Calculated properties

Crystal; Space group; System; Method; Average volume per atom [Å3/atom]; measured
KLaTi2O6; P4/mmm; -; DFT (r2SCAN); 12; -
GeSi7; P3m1; -; PET-OMat-S (machine-learned potential); 21; -
MnFe; Pm-3m; +3% [111] uniaxial strain; MEAM (force field); 12; -
ordered Ge2.5Si0.5N4; F-43m; biaxial ε_∥ = +2%, (111) plane; DFT-PBE; 10; -
YGaSn; P-62m; -; PET-OMAD-S (machine-learned potential); 23; -
CdMnSe2; R-3m; biaxial ε_∥ = -1.2%, (0001) plane; DFT-PBEsol; 20; -
SrSbP; P4/nmm; biaxial ε_∥ = +0.8%, (001) plane; PET-MAD-S 1.6 (machine-learned potential); 29; -
epsilon-InSe; P-6m2; -; SevenNet-l3i5+D3(BJ) (machine-learned potential); 30; -
CoNi3Si4; R3; +3% biaxial strain in the (0001) plane; PET-OMAD-S (machine-learned potential); 11; -
K4SnO4; P-1; biaxial ε_∥ = -0.5%, (001) plane; MACE-MPA-0 (machine-learned potential); 21; unstrained K4SnO4 (P-1): volume = 19.83 Å³/atom (diffraction)
KMgSb; P4/nmm; -; MACE-MPA-0 (machine-learned potential); 33; volume = 31.65 Å³/atom (diffraction)
NbSi4C3Ge2; P3m1; -; MACE-MPA-0 (machine-learned potential); 14; -